First-principles data

Ba₃Nb₂SnO₉ (P3̄m1, no. 164), (101̄0) in-plane biaxial strain of +1%
functional: PBEsol
volume: 13.9 A^3/atom

Ti₂FePd₉ (P4/mmm, no. 123), +4.5% shear deformation between [001] and [100]
functional: HSE06
magnetic moment per atom: 0.34 μB per atom

dolomite-type MgCdC2O6 (R-3), -4.5% uniaxial strain along [11-20]
functional: HSE06
theoretical smallest direct gap: 6.529 eV

ilmenite CdSnO3 (R-3)
functional: LDA
remark: doubtful: it includes the strain energy of another functional's geometry
ΔE_f: -1.81 eV atom⁻¹

silicon (C2/m, no. 12)
functional: evGW0@r²SCAN
theoretical band-gap energy: 0.84 eV
experiment: Si (diamond cubic, Fd-3m): band gap 1.1 eV

rhombohedral boron nitride
functional: LDA
orientationally averaged effective hole mass (harmonic average): 0.898 m_0

CsGeO₆Br (P312, no. 149)
functional: MS2
remark: doubtful: it includes the strain energy of another functional's geometry
ΔE_f: -0.64 eV atom⁻¹

Cu3BiO4 (P63/mmc)
functional: rev-vdW-DF2
volume: 13.4 A^3/atom

MgCd₅S₃Te₃ (P3m1, no. 156), at the lattice parameters of MgHg₅S₃Te₃
functional: PET-OMAD-S (machine-learned potential)
C44: 10.09 GPa
Poisson's ratio from the Hill-averaged bulk and shear moduli: 0.362
polycrystalline longitudinal elastic wave velocity v_l: 3.479 km/s
transverse sound velocity v_t of the polycrystalline aggregate: 1.619 km/s
θ_D from the mean sound velocity: 175.6 K

KIrO₂ (P3̄m1, no. 164)
functional: r2SCAN
orientationally averaged effective hole mass (harmonic average): 1.980 m_0
Hill-averaged shear modulus G_H: 53.87 GPa
E_VRH: 141.1 GPa
C11: 252.4 GPa
C12: 98.00 GPa

CdSnAsSb (Cc, no. 9), under uniaxial strain of -1% in the [001] direction
functional: r2SCAN
largest As–ligand distance in the first coordination shell: 2.665 angstrom
⟨ε_⊥⟩: 0.284 %

SrBi₂HfO₆ (R3, no. 146)
functional: DD-RSH-CAM
photon energy at which the absorption coefficient reaches 10 μm⁻¹: 5.101 eV
reflectance (589 nm): 13.58 %
optical constant n at 589 nm: 2.167
extinction coefficient at 589 nm: 0.000
optical constant n at 193 nm: 2.718
extinction coefficient at 193 nm: 0.781

TiNiGe (P-62m), -1.6% biaxial strain in the (10-10) plane
functional: PET-MAD-S 1.6 (machine-learned potential)
volume: 13.5 A^3/atom

beta-InSe (P63/mmc)
functional: LDA
theoretical band-gap energy: 0.27 eV
experiment: band gap 1.34 eV (single crystal, 17 K, optical absorption edge)

K₄NiPdS₄ (C2/m, no. 12)
functional: r2SCAN
volume: 23.4 A^3/atom

ZnN6 (C2), at 2 GPa
functional: PBEsol
remark: doubtful
electron effective mass: 1.15 m_0

MnIr₂Sn₄ (R3̄m, no. 166), at the lattice parameters of MnIr₂Al₄
functional: vdW-DF-cx
DOS within ~0.2 eV of E_F: 0.261 states/eV per atom

Mg2Pb3S3Se2 (Imm2)
functional: PET-OMat-S (machine-learned potential)
volume: 24.8 A^3/atom

ReNiSn (P4̄3m, no. 215), at 5 GPa
functional: PBEsol+DMFT
theoretical band-gap energy: 0.00 eV

VCr₇ (I4/mmm, no. 139), at 4 GPa
functional: r2SCAN
DOS within ~0.2 eV of E_F: 0.533 states/eV per atom

bismuth dioxide (C2/c, no. 15), (001) in-plane biaxial strain of +1%
functional: r²SCAN+rVV10
theoretical smallest direct gap: 1.537 eV
experiment: unstrained BiO2 (monoclinic, C2/c): optical gap 2.0 eV (powder, UV-Vis diffuse reflectance)

zirconium ditelluride (P3̄m1, no. 164)
functional: PBEsol
lowest zone-center optical phonon frequency (negative if imaginary): 99.90 cm^-1

CaCu₂Si₂ (I4/mmm, no. 139)
functional: PET-MAD-S 1.6 (machine-learned potential)
volume: 16.0 A^3/atom
experiment: volume 16.32 Å³/atom (diffraction)

GaBAl3O8 (Cm)
functional: mBEEF
remark: doubtful: the average over energy may be far from the value at the Fermi level itself, and can even change the other way
DOS within ~0.4 eV of E_F: 0.412 states/eV per atom

Ni7Ge (Pmm2)
functional: PBEsol
DOS within ~0.2 eV of E_F: 1.588 states/eV per atom
spin polarization P close to the Fermi level: -57.03 %
largest local spin magnetic moment μ_spin: 0.548 μB

Ba3SrPd4Te4 (C2), +1.5% biaxial strain in the (010) plane, other dimensions held
functional: HSE06
theoretical smallest direct gap: 0.771 eV

Ti2MnRh2CuGa2 (P-4m2)
functional: r2SCAN
volume: 13.5 A^3/atom

LiAlSiS₄ (I4̄, no. 82)
functional: PBEsol
electron effective mass: 0.56 m_0

thortveitite-type indium disilicate
functional: HSE06
volume: 12.0 A^3/atom
experiment: volume 11.89 Å³/atom (300 K, diffraction)

GdAu₂Ge₂ (I4/mmm, no. 139)
functional: PET-OMat-S (machine-learned potential)
ΔE_f: -0.51 eV atom⁻¹

Mn₂Fe₃Co₂Ni₃ (P4/mmm, no. 123)
functional: PET-OMat-S (machine-learned potential)
Hill-averaged shear modulus G_H: 95.72 GPa
E_VRH: 226.9 GPa
C11: 284.9 GPa
C12: -21.94 GPa
C13: 84.25 GPa
C33: 223.4 GPa

WMoPd₄ (P4/mmm, no. 123), +1.5% shear deformation between [001] and [110]
functional: EAM (force field)
strain energy: 0.555 meV/atom
shear stress component: 0.753 GPa